Computed values

crystal; symmetry; case; method; volume per atom [Å^3/atom]; experiment
Ag3Bi2PSe6; P-3m1; -; DFT-r2SCAN; 23.2; -
CsCl-type CoSi; Pm-3m; -; DFT (LDA); 10.1; -
NbMoRuAu; F-43m; under an applied pressure of 2 GPa; PET-OMat-S (machine-learned potential); 16.5; -
delta′-NbN; P63/mmc; under an applied pressure of 20 GPa; DFT-PBEsol; 9.8; NbN (P63/mmc) at ambient pressure: volume 10.55 Å³/atom (diffraction)
Na3LiZn2S4; Imm2; under an applied pressure of 5 GPa; RPBE; 18.8; -
YAlO3; I4/mcm; -; vdW-DF-cx; 10.1; YAlO3 (P63/mmc): volume 12.34 Å³/atom (diffraction)
WMoO6; P4mm; -; DFT (LDA); 13.6; -
LiGaO2; P41212; -; DFT-PBEsol; 11.2; LiGaO2 (Pna21): volume 10.75 Å³/atom (diffraction)
NbWAl10; R-3; -2% uniaxial strain along [0001]; DFT-r2SCAN; 15.3; -
TiWO5; Pmm2; -; SevenNet-0 (machine-learned potential); 13.6; -
Sr2TiNbO6; P4/mmm; -; PET-MAD-S 1.6 (machine-learned potential); 12.6; -
In4Se3S; P3m1; -; PET-MAD-S 1.6+D3(BJ) (machine-learned potential); 28.4; -
SnPtS2Se2; Pm; under an applied pressure of 8 GPa; DFT (LDA); 18.3; -
ZrTiSi2; P-6m2; -; PET-OMAD-S (machine-learned potential); 17.5; -
Mg4YNbO8; I-4; -; DFT-PBE; 14.5; -
BaFe2Al9; P6/mmm; -1% biaxial strain in the (0001) plane; PET-MAD-S 1.6 (machine-learned potential); 17.8; -
ZrSiO4; Cmmm; -; MACE-MPA-0 (machine-learned potential); 10.5; ZrSiO4 (I41/amd): volume 10.91 Å³/atom (diffraction)
Cs2Zn3ZrF12; R-3m; -; DFT-PBE; 17.8; -
Cl; Fmmm; under an applied pressure of 2 GPa; PBE+D3(BJ); 22.1; Cl (Cmce) at ambient pressure: volume 29.05 Å³/atom (diffraction)
GaAlN2; P-6m2; -; PET-OMat-S (machine-learned potential); 10.7; -
cubic ZrN; -; -; DFT-r2SCAN; 12.1; volume 11.99 Å³/atom (diffraction)
AgBiV4O12; P-1; -; PET-OMAD-S (machine-learned potential); 14.9; -
Ni2Au3Al3; P4mm; -; DFT-PBEsol; 14.4; -
BaHfGe2Cl; Cc; -; DFT-PBEsol; 25.7; -
Fe2Co2PdNi3; Pmm2; -; WC; 11.3; -
Cd2Zn2SeTe3; R3m; -; PET-OMAD-S (machine-learned potential); 29.6; -
NiO; P42/mmc; [100] axis strained uniaxially by -1%; DFT-PBE; 10.0; unstrained NiO (Fm-3m): volume 9.11 Å³/atom (diffraction)
Mg2Cd3ZnTe6; C222; -; DFT-PBE; 34.5; -
In2Ga2SSe3; P3m1; -; MACE-MPA-0+D3(BJ) (machine-learned potential); 26.7; -
ZnIn2SnO6; P-6m2; -; DFT-PBE; 13.3; -
bcc Ti; -; -; DFT-PBE; 17.2; volume 17.68 Å³/atom (298 K, diffraction)
HoEuGa6; P63/mmc; -; PBE+U; 20.3; -